| compound | symmetry | case | experiment | theory | remark | result |
|---|---|---|---|---|---|---|
| W2Mo3N5 | P-6m2 | P substituting for N (site 1 of 3), 6.67% P | - | SCAN+rVV10 | - | N(E) within ~0.4 eV of E_F 0.466 states/eV per atom |
| Nb2V3Ru | Cmmm | - | - | LDA | doubtful: it includes the strain energy of another functional's geometry | ΔE_mix vs. Cmmm Nb5Ru and Cmmm V5Ru 58.32 meV atom⁻¹ |
| Sc5Pd2Au | I4/mcm | neutral palladium-on-scandium antisite (PdSc) (12-fold site), 32-atom cell | - | r2SCAN+SOC | - | N(E) within ~0.4 eV of E_F 0.954 states/eV per atom |
| InAlGa2As2Sb2 | Cm | - | - | PBEsol | - | theoretical electronic band gap 0.18 eV |
| Ti4SnTe8 | F-43m | (001) surface, 11.2 Å film | - | r²SCAN | doubtful | surface energy γ 0.19 J m⁻² |
| PdAgSn2 | - | thin film exposing the (11-20) face, about 10 Å thick, with Ga for the outermost Sn | - | HSEsol | - | N(E) within ~0.2 eV of E_F 0.396 states/eV per atom |
| Cu2ZnI4 | P-42m | neutral native copper interstitial (Cu_i), 28-atom cell | Cu2ZnI4 (I-42m): band gap 3.1 eV (film, optical absorption) | HSE06 | - | theoretical widest gap in the density of states around E_F 1.498 eV; theoretical energy gap between occupied and unoccupied states 0.494 eV; total magnetic moment per cell 1 Bohr magnetons; largest atomic spin magnetic moment 0.164 Bohr magnetons |
| Hf2ZrS4Te2 | P-3m1 | neutral tellurium-site vacancy (VTe), 36-atom cell | - | MS-PBEl | - | N(E) within ~0.4 eV of E_F 0.297 states/eV per atom |
| Ti5GaSb2 | I4/mcm | neutral antimony-site vacancy (VSb), 32-atom cell | - | HISS | - | N(E) within ~0.4 eV of E_F 0.501 states/eV per atom |
| ordered K1.5Na1.5Bi | P3m1 | - | - | PBEsol | - | lowest optical phonon frequency at Γ (imaginary shown as negative) 30.31 cm^-1 |
| hexagonal C40 TiSi2 | - | - | - | LDA | - | N(E) within ~0.4 eV of E_F 0.430 states/eV per atom |
| Ir2AuZn3 | P4/mmm | (110) surface, 8.7 Å film | - | optPBE-vdW | - | N(E) within ~0.2 eV of E_F 0.504 states/eV per atom |
| SnGeSeTe(11-20) surface | R3m | 4.2 Å film | - | r²SCAN | - | valence band maximum below the vacuum level 4.94 eV |
| Sc8SnSb5 | I-4 | arsenic dopant on an antimony site (AsSb) (site 1 of 2), 1 in 10 | - | r2SCAN+SOC | doubtful: it includes the strain energy of another functional's geometry | substitutional energy -0.61 eV |
| La2Ir4GaSi3 | P-4m2 | - | - | r2SCAN+SOC | - | N(E) within ~0.4 eV of E_F 0.502 states/eV per atom |
| SrIn2P2 | R-3m | tin dopant on an indium site (SnIn), 1 in 14 | - | r2SCAN+D3(BJ)-ATM | doubtful | substitutional energy 1.29 eV |
| CoPt3(110) surface | Pmmm | 8.8 Å film | - | HSE06 | - | theoretical electronic band gap 0.00 eV |
| ZrNbAlC(11-20) surface | P-3m1 | 8.0 Å film | - | LDA | - | theoretical electronic band gap 0.00 eV |
| FeCo5Pd2(11-20) surface | P3m1 | 3.8 Å film | - | EAM (force field) | - | surface energy γ 2.03 J m⁻² |
| Mg4Ag3 | R-3 | - | - | HSE12s | doubtful | N(E) within ~0.4 eV of E_F 0.284 states/eV per atom |
| Fe4Co3Pd(100) surface | I4/mmm | 5.8 Å film | - | r²SCAN | - | vacuum work function 4.80 eV |
| La3ScO6 | Amm2 | fluorine dopant on an oxygen site (FO) (next to 2 Sc), 1 in 18 | - | r2SCAN+D3(BJ)-ATM | - | total magnetic moment per cell 1 Bohr magnetons; largest atomic spin magnetic moment 0.091 Bohr magnetons |
| Bi2Te2Se(010) surface | P21/m | 4.3 Å film | - | r²SCAN | - | valence band maximum below the vacuum level 5.51 eV |
| HfCoNiGa(110) surface | F-43m | 6.3 Å film | - | r2SCAN+rVV10 | - | vacuum work function 4.33 eV |